Calculated properties

r2SCAN gives a (010) slab of wolframite-type NbScO₄ (outermost layer 2 O, subsurface Sc) a directionally averaged tensile surface stress of 1.3 N/m.

PBE0 gives the vacancy–scandium complex (V(O)–Sc(Hf)) in polar orthorhombic HfO₂ (space group Pca2₁) a (1+/2+) defect level above the top of the valence band of 0.78 eV, a (0/1+) defect level above the top of the valence band of 4.47 eV, a (1−/0) defect level above the top of the valence band of 4.71 eV and a (3−/1−) defect level above the top of the valence band of 5.95 eV.

r2SCAN gives zinc on the copper site (Zn(Cu)) in cuprite Cu₂O a (0/1+) defect level above the top of the valence band of 0.50 eV and a (1−/0) defect level above the top of the valence band of 0.98 eV.

r2SCAN+rVV10 gives a (001) slab of tetragonal Pb₂CsCl₅ (outermost layer a half layer of Cs, subsurface 2 Cl) a surface relaxation Δz of the outer Cs atoms (relative to the slab center, outward positive) of -0.21 Å.

r2SCAN predicts that a (102) slab of BaLa₂MnS₅ (barium lanthanum manganese sulfide) (space group I4/mcm) (outermost layer La, subsurface S) has a local moment on the manganese atoms nearest the surface of 3.99 μ_B.

r2SCAN predicts that a (0001) slab of AgMn₃Cr₈S₁₆ (silver manganese chromium sulfide) (space group R3m) (outermost layer Cr, subsurface Ag) has a WF of 3.38 eV.

HSE06 predicts that silicon on the boron site (Si(B)) in BaHfB₂O₆ (space group R3̄c) has a (0/1+) defect level above the top of the valence band of 3.79 eV, a (0/1+) defect level below the bottom of the conduction band of 2.81 eV, a (1−/0) defect level above the top of the valence band of 4.19 eV and a (1−/0) defect level below the bottom of the conduction band of 2.41 eV.

r2SCAN+rVV10 with HSE06 band edges predicts that a vacancy on the calcium sublattice (V(Ca)) in Ca-Mg-Bi compound CaMg₂Bi₂ (space group P3̄m1) (in the growth that favours it most) has a formation energy at the VBM for charge state 0 of 1.21 eV, a formation energy at the VBM for charge state -1 of 1.22 eV and a formation energy at the VBM for charge state -2 of 1.28 eV.

r2SCAN with HSE06 band edges predicts that selenium on the phosphorus site (Se(P)) in SrGe₂P₂ (space group P4₂mc) (in the growth that favours it most) has a defect formation energy at mid-gap of 1.59 eV.

r2SCAN with HSE06 band edges gives the hydrogen interstitial (Hᵢ) in BiRhS (bismuth rhodium sulfide) (space group P2₁3) (in the growth that favours it most) a defect formation energy at mid-gap of 1.36 eV.

HSE06 gives a (010) slab of BaBi₆O₂₀P₄ (space group P1̄) (outermost layer a half layer of O, subsurface a half layer of O, P, a half layer of O and O, from the bulk band edges) an E_vac − E_VBM of 9.47 eV.

r2SCAN gives paired La-on-Pt and Pt-on-La antisites in La-Pt compound LaPt₅ (space group P6/mmm) (charge: 0) a formation energy of a pair of neighbouring anti-site defects of 5.40 eV.

HSE06 gives the (100) surface of GaAlO3 (space group Pna21) (ending in 3 O over 2 O, from the bulk band edges) a CBM depth below vacuum of 3.26 eV.

r2SCAN+rVV10 gives Sb2Se3 (space group C2/m) a ΔHf of -0.27 eV/atom. Measurements on Sb2Se3 (Pnma) find a formation enthalpy of -0.265 eV per atom (at 298.15 K, by direct synthesis calorimetry).

r2SCAN with HSE06 band edges gives a vacancy on the titanium sublattice (V(Ti)) in TiSn₇O₁₆ (titanium tin oxide) (space group Immm) (in the growth that favours it most) a formation energy at the VBM for charge state -4 of 16.41 eV.

r2SCAN predicts that a (001) slab of Y-Rh-Pt compound Y₄RhPt₃ (space group Pmm2) (outermost layer Y, subsurface Pt) has a WF of 2.97 eV.

HSE06 predicts that fluorine on the sulfur site (F(S)) in GaCuSeS (space group I2₁2₁2₁) has a (1−/1+) defect level above the top of the valence band of 1.25 eV and a (1−/1+) defect level below the bottom of the conduction band of 0.49 eV.

r2SCAN+rVV10 predicts that a neutral vacancy on the tin sublattice (V(Sn)) in ZrSnS₃ (zirconium tin sulfide) (space group Pnma) (Sn-rich) has a change in total magnetic moment of 0.0 μ_B.

r2SCAN predicts that the (11-20) surface of Cs2S2O6 (space group P63mc) (ending in O over CsSO) has a calculated surface band gap of 5.83 eV.

r2SCAN with HSE06 band edges gives a vacancy on the oxygen sublattice (V(O)) in monoclinic ZrO₂ (space group P2₁/c) (site 4e at 0.43 0.17 0.66, in the growth that favours it most) (remark: further charges may be stable) a defect formation energy at mid-gap of -1.32 eV.

r2SCAN predicts that the (100) surface of SrCa(O2)2 (space group C2) (ending in O over half a plane of O and SrCa) has a surface relaxation Δz of the outer O atoms (relative to the slab center, outward positive) of -0.10 Å.

r2SCAN predicts that a (011̄2) slab of BaCa₂V₂O₈ (barium calcium vanadium oxide) (space group R3̄) (outermost layer O, subsurface Ca, O and V) has a surface relaxation Δz of the outer O atoms (relative to the slab center, outward positive) of 0.19 Å.

r2SCAN predicts that a (103) slab of CdCuAgSiS₄ (space group I4̄) (outermost layer S, subsurface Si, from the bulk band edges) has an E_vac − E_VBM of 5.63 eV.

r2SCAN gives the (130) surface of Sc4AsS2 (space group Cmcm) (ending in ScAs over 2 Sc) a γ_surf of 0.90 J m-2.

r2SCAN predicts that a disordered solid solution of Sc₁.₃Lu₀.₇Si₂O₇ (space group C2/m) has a mean Lu–O NN distance of 2.22 Å and a mean Sc–O NN distance of 2.13 Å.

r2SCAN gives a (0001) slab of Ag₃NSeO₃ (space group R3c) (outermost layer a half layer of Ag, subsurface Se and, on the other side, outermost layer a half layer of Ag, subsurface 3 O) a surface energy averaged over both terminations of 0.59 J m-2 and a mean tensile surface stress averaged over in-plane directions of 0.0 N/m.

r2SCAN+rVV10 with HSE06 band edges predicts that As on Ge's site in La2GeI2 (space group R-3m) (in the growth that favours it most) (remark: Its formation energy is below zero at every Fermi level, so either the crystal takes up this defect in bulk, or a competing phase that would limit it isn't listed) has a formation energy at the VBM for charge state +1 of -0.88 eV and a formation energy at the VBM for charge state 0 of -0.19 eV.

HSE06 predicts that a (201̄) slab of Cu₂TiS₃ (copper titanium sulfide) (space group C2/m) (outermost layer S, subsurface S and Ti, from the bulk band edges) has a CBM depth below vacuum of 4.84 eV.

r2SCAN with HSE06 band edges gives carbon on the oxygen site (C(O)) in carlfriesite (CaTe₃O₈) (site 8f at 0.1 0.24 0.12) a ZPL (h⁺ capture at q = -2) of 2.23 eV, a relaxation energy E_rel (hole capture, initial charge -2) of 0.81 eV, a mean phonon energy ħω for hole capture at q = -2 of 49 meV, a HR factor S, lower limit (h⁺ capture, charge state -2) of 16.7, a classical barrier height Eb for nonradiative h⁺ capture at q = -2 of 0.62 eV and an Eem (radiative h⁺ capture, initial charge -2) of 1.42 eV.

r2SCAN gives a (021) slab of Ti₃SnC (titanium tin carbide) (space group Cmcm) (outermost layer Ti, subsurface Ti) a WF of 3.67 eV.

HSE06 gives the (01-12) surface of K2SrNb6Cl18 (space group R-3) (ending in K over 2 Cl, from the bulk band edges) a CBM depth below vacuum of 3.40 eV.

r2SCAN+rVV10 with HSE06 band edges gives nitrogen on the sulfur site (N(S)) in Ga₂TeS₂ (space group I4₁md) (remark: further charges may be stable) a zero-phonon line for electron capture in charge state 0 of 2.18 eV, a reorganization energy for electron capture by the q = 0 defect of 0.53 eV, a mean phonon energy Eph for capture of an electron by the 0 charge state of 35 meV, a lower bound to the Huang-Rhys S factor for electron capture at a centre in charge state 0 of 15.2, a classical electron capture barrier for charge state 0 of 1.27 eV and a PL peak position for radiative electron capture by the 0 charge state of 1.64 eV.